pinchite (Hg5O4Cl2): theory against experiment

Density
- calculated, r2SCAN: 8.93 g/cm³
- calculated, r²SCAN+rVV10: 9.14 g/cm³
- expt.: 9.5 g/cm³ (pinchite, natural mineral specimen, specific gravity)

Volume
- calculated, r2SCAN: 19.23 Å³/atom
- calculated, r²SCAN+rVV10: 18.8 Å³/atom
- expt.: 18.88 Å³/atom (diffraction)
- expt.: 18.49 Å³/atom (diffraction)